First-principles data

With r²SCAN, we obtain for delta-MoN in P63mc (at 20 GPa) a cell volume per atom of 10 A^3/atom. Experimentally, MoN (P63mc) at ambient pressure has a volume of 10.01 Å³/atom (diffraction). Calculations on ScB3N4 in #38 with MS1 yield a calculated E_g of 2.4 eV. Calculations on TaW2ReS8 in #8 (-1% axial strain in the [001] direction) with r²SCAN+D3(BJ) yield a cell volume per atom of 18 A^3/atom. Calculations on CsNaZnS2 in #15 (-1.5% axial strain in the [100] direction) with HSE yield a calculated direct gap E_g,dir of 3.537 eV, a m_h* (harmonic average over directions) of 0.870 m₀, a total energy per atom referenced to zero strain of 0.353 meV per atom and an axial stress under uniaxial loading (tensile positive) of -0.236 GPa. Calculations on Rb2GeBr2I2 in #139 with HSE yield a cell volume per atom of 40 A^3/atom. With r²SCAN+rVV10, we obtain for HfPt3Se6Te2 in #156 a D(E) averaged from about 0.4 eV below to about 0.4 eV above E_F of 0.261 states/eV per atom. With HSE, we obtain for Sr2NiF6 in #164 a volumetric mass density of 5.006 g/cm^3, an average nearest-neighbour interatomic distance of 2.125 Å, a lattice parameter along the a axis of 5.650 Å, a cell parameter along the c axis of 4.175 Å and an average Sr-site bond length (12 nearest neighbors) of 2.709 Å. With PET-MAD-S 1.6+D3(BJ) (machine-learned potential), we obtain for Al7P2As3Sb2 in R3m a G_VRH of 36.99 GPa, a Young's modulus E in the Hill approximation of 93.65 GPa, a C11 of 120.2 GPa, a C12 of 41.92 GPa, a C13 of 34.46 GPa and a C33 of 138.1 GPa. With SevenNet-l3i5 (machine-learned potential), we obtain for Ca4Ag3Ge in #166 (-0.8% axial strain in the [11-20] direction) a cell volume per atom of 25 A^3/atom. With r²SCAN+D3(BJ), we obtain for TaSn3S8 in #164 (under biaxial strain of -1.5% in the (0001) plane, other dimensions fixed) a D(E) averaged from about 0.4 eV below to about 0.4 eV above E_F of 0.155 states/eV per atom, a total energy per atom referenced to zero strain of 6.059 meV per atom and an avg. in-plane stress (+ = tension) of -2.966 GPa. Calculations on half-Heusler TiCoSb in F-43m with GGA-PBEsol yield a static dielectric constant κ of 31. With HSE, we obtain for Li5NI2 in Immm (on the lattice of Li5NBr2) (remark: doubtful) a m_h* (harmonic average over directions) of 1.487 m₀.